Formula; Symmetry; System; Method; Remark; Result; measured
lanthanum scandate (LaScO3); P3m1; -; DFT (LDA); -; calculated smallest direct gap 3.729 eV; LaScO3 (Pnma): band gap = 6.0 eV (onset of optical conductivity)
TiSiC2; P3m1; +1.5% biaxial strain in (0001), no Poisson relaxation; RPBE; doubtful; average electron effective mass 0.28 m₀; -
Cu2InAlO4; P-3m1; -; DFT-PBE; -; "crystal density 5.654 g cm⁻³; mean nearest-neighbour (NN) spacing 1.920 Å; unit cell dimension a 3.111 Å; c 11.67 Å; average nearest-neighbor distance at the 6-coordinate Al site 2.012 Å"; -
tungsten tantalum niobium carbide WTaNbC3; P3m1; -; DFT-PBE; -; density of states within about 0.2 eV of the Fermi energy 0.390 states/eV per atom; -
orthorhombic barium titanate; -; uniaxial strain ∥ [010]: +3%, transverse dimensions constant; AM05; -; "strain energy 7.809 meV atom⁻¹; uniaxial stress (+ tensile, − compressive) 6.130 GPa"; -
Na4SeSO8; F222; uniaxially strained by -3.6% along [100]; DFT-PBEsol; -; average electron effective mass 0.66 m₀; -
CuIn2SnO6; P-6m2; +1% biaxial strain in the (0001) plane; DFT-PBEsol; -; "density of states within about 0.2 eV of the Fermi energy 0.238 states/eV per atom; near-EF spin polarization 60.94 %; maximum atom-resolved spin moment 0.523 μB; strain energy 1.717 meV atom⁻¹; ⟨σ∥⟩ (tension positive) 2.393 GPa"; -
scandium ruthenium aluminum oxide Sc2RuAlO6; P4/mmm; -; SevenNet-l3i5 (machine-learned potential); -; mean atomic volume 10.6 Å^3/atom; -
Pb8SSe7; Amm2; +2% uniaxial strain along [100]; GFN1-xTB (tight binding); -; mean atomic volume 26.4 Å^3/atom; -
indium scandium oxide In3ScO6; R-3; ordering with R-3 symmetry, 50% of pairs unlike; MACE-MPA-0 (machine-learned potential); -; "G_VRH 64.94 GPa; E_VRH 171.3 GPa; max. Γ phonon freq. (computed cell) 609.5 1/cm; relative energy vs. R3 ordering 2.130 meV atom⁻¹; Voigt-Reuss-Hill Poisson ratio ν_VRH 0.319; longitudinal wave velocity of the polycrystalline aggregate 6.264 km/s"; -
ordered Ge0.5Sn0.5O2; Cmmm; -; MACE-MPA-0 (machine-learned potential); -; mean atomic volume 11.1 Å^3/atom; -
4H-Ge; P63/mmc; +1.12% shear strain between [1-100] and [0001]; DFT-PBEsol; -; "mean nearest-neighbour (NN) spacing 2.457 Å; shortest Ge nearest-neighbour distance 2.455 Å; longest Ge bond length in the first coordination shell 2.479 Å"; -
Y2In2AlN5; R-3m; +2% biaxial strain in the (0001) plane; DFT-PBEsol; -; "orientationally averaged effective hole mass (harmonic average) 0.646 m₀; strain energy 11.70 meV atom⁻¹; ⟨σ∥⟩ (tension positive) 7.415 GPa"; -
ScAsSe2Te; -; sheet; HSEsol; doubtful; CBM depth below vacuum 4.19 eV; -
Mn3S2Te; P3m1; -; SevenNet-0 (machine-learned potential); not the ground state; "elastic constant C44 14.32 GPa; Voigt-Reuss-Hill Poisson ratio ν_VRH 0.374; longitudinal wave velocity of the polycrystalline aggregate 4.404 km/s; transverse sound velocity vt of the polycrystalline aggregate 1.976 km/s; ΘD (elastic) 226.0 K"; -
tin lead silicide SnPbSi6; R3m; -; DFT-PBE; without LO-TO splitting; maximum zone-center phonon frequency (no LO-TO splitting) 425 1/cm; -
Pb-Bi compound PbBi; C2/m; uniaxial strain ∥ [100]: +1%, transverse dimensions constant; PET-OMAD-S (machine-learned potential); doubtful: it relaxed to a cell whose proportions differ from the given one's by over 8%; "strain energy 0.574 meV atom⁻¹; uniaxial stress (+ tensile, − compressive) 0.543 GPa"; -
thallium niobium selenide Tl3NbSe4; I-43m; -; DFT-PBEsol; -; "crystal density 7.182 g cm⁻³; mean nearest-neighbour (NN) spacing 2.694 Å; unit cell dimension a 7.789 Å; average nearest-neighbor distance at the 4-coordinate Nb site 2.400 Å"; -
zinc indium telluride (ZnIn2Te4); I-4; at a pressure of 1.5 GPa; HSE06@PBE; -; calculated band gap Eg 1.56 eV; ZnIn2Te4 (I-4) at ambient pressure: band gap = 1.4 eV (roughly, a direct gap, at an unstated temperature, by optical absorption)
CsCl-type ruthenium aluminide; -; +1.2% isotropic strain within the (001) plane; DFT-r2SCAN; -; mean atomic volume 13.5 Å^3/atom; unstrained RuAl (Pm-3m): volume = 13.39 Å³/atom (diffraction)
Cu-Sn compound Cu3Sn; P63/mmc; -3% biaxial strain in (0001), no Poisson relaxation; DFT (LDA); -; "density of states within about 0.2 eV of the Fermi energy 0.239 states/eV per atom; ⟨σ∥⟩ (tension positive) -10.90 GPa"; -
SnPt2S6; P-3m1; -; GLLB-SC; -; orientationally averaged effective hole mass (harmonic average) 1.068 m₀; -
In3N2Sb; I-4m2; -; LDA (VWN); -; density of states within about 0.2 eV of the Fermi energy 0.302 states/eV per atom; -
vanadium diselenide (VSe2); -; sheet, cell parameters taken from VS2; PW91; -; E_vac − EF 4.89 eV; -
Co-Ni-Cu compound CoNi2Cu; P2/m; -1.2% isotropic strain within the (010) plane; DFT (LDA); -; magnetic moment per atom 0.70 μ_B/atom; -
hexagonal diamond Sn; P63/mmc; -; MACE-MPA-0 (machine-learned potential); -; mean atomic volume 35.6 Å^3/atom; Sn (I41/amd): volume = 27.06 Å³/atom (298 K, diffraction)
SiPb; P63mc; at a pressure of 2 GPa; DFT (LDA); -; density of states within about 0.2 eV of the Fermi energy 0.072 states/eV per atom; -
magnesium titanium tin oxide Mg2TiSnO6; R3; -; MACE-MPA-0 (machine-learned potential); -; bulk modulus B 153 GPa; -
hafnium nitride (HfN); P63/mmc; +3% isotropic strain within the (0001) plane; DFT-PBE; -; calculated band gap Eg 0.00 eV; unstrained HfN (Fm-3m): band gap = 0 eV (a metal, no gap)
ZrSi2O6; C222; -; PBE0; -; calculated smallest direct gap 7.721 eV; -
ordered Ga0.5Al0.5P; F-43m; -; DFT-PBE; -; formation energy per atom -0.52 eV atom⁻¹; -
gallium scandium aluminum nitride Ga3ScAl2N6; P31m; +0.5% isotropic strain within the (0001) plane; DFT-PBE; -; average electron effective mass 0.24 m₀; -